First-principles data

| Compound | Symmetry | Case | Method | Result | measured |
|---|---|---|---|---|---|
| monoclinic ordered SnS0.75Se1.25 | Cm | (100) biaxial strain, ε = +2% | PBEsol+D3(BJ) | electron effective mass 0.27 m_e | - |
| trigonal Ba3O9Ti2Zr | P-3m1 | - | GGA-PBEsol | lattice parameter a 5.717 Å; unit-cell parameter c 7.011 Å; D_calc 6.215 g/cm^3; mean nearest-neighbour distance 2.158 Å; shortest center-to-vertex distance in the Ba coordination polyhedron 2.832 Å; largest Ba–ligand distance in the first coordination shell 2.904 Å | - |
| rhombohedral ordered Ge0.1Sn0.9 | R3m | - | MACE-MPA-0 (machine-learned potential) | elastic stiffness c44 9.68 GPa | - |
| wurtzite InSb | - | ε_[1-100] = +1.6%, uniaxial | GGA-PBE | lattice parameter a 4.730 Å; unit-cell parameter c 7.681 Å; D_calc 5.338 g/cm^3; mean nearest-neighbour distance 2.876 Å; shortest center-to-vertex distance in the Sb coordination polyhedron 2.876 Å; largest Sb–ligand distance in the first coordination shell 2.889 Å | InSb (P63mc): a = 4.571, c = 7.522 Å (nanostructure, X-ray diffraction); unstrained InSb (phase not stated): density = 5.79 g/cm³ (single crystal, 4 K) |